Calculated properties

tetragonal rutile SnO2, (001) facet, film thickness 9.7 Å; HSE06; calculated band gap: 1.99 eV [experiment: SnO2 (P42/mnm): band gap = 3.5 eV (n-type electrode)]
AlAs, (110) facet, film thickness 4.1 Å; r2SCAN (remark: doubtful: it includes the strain energy of another functional's geometry); surface energy: 0.68 J/m²
ordered Na0.5K0.5Cl [P4/mmm]; MACE-MPA-0 (machine-learned potential); shear modulus (Hill average): 9.65 GPa; Young's modulus (Hill average): 24.40 GPa; elastic constant C11: 29.23 GPa; elastic constant C12: 14.17 GPa; elastic constant C13: 8.07 GPa; elastic constant C33: 36.34 GPa
O3-NaRhO2 [R-3m], substitutional platinum impurity at the rhodium site, +0.75% biaxial strain in the (0001) plane, 1/7 doping; PBEsol; lattice constant a: 3.145 Å; lattice constant c: 15.23 Å; mean distance from the doped site to its 6 nearest neighbours: 2.118 Å; change in volume per atom: 0.644 %
In2Sb2TeSe5, atomically thin sheet; HSE06 (remark: doubtful); ionization potential: 5.62 eV
InAl4P3As2 [Cm], (010) facet, film thickness 4.0 Å; PBE+D4; ionization potential: 5.91 eV
MgZn2As2P4 [P-42m], neutral Zn vacancy, 36-atom cell, from the pure elements; SevenNet-l3i5 (machine-learned potential); formation energy: -1.73 eV
half-Heusler NiMnSb; LDA; density of states within about 0.4 eV of the Fermi level: 0.295 states/eV per atom; spin polarisation near the Fermi level: 72.35 %; largest spin moment on one atom: 3.900 μB [experiment: ordered moment = 3.85 μB (for Mn, XMCD sum rules)]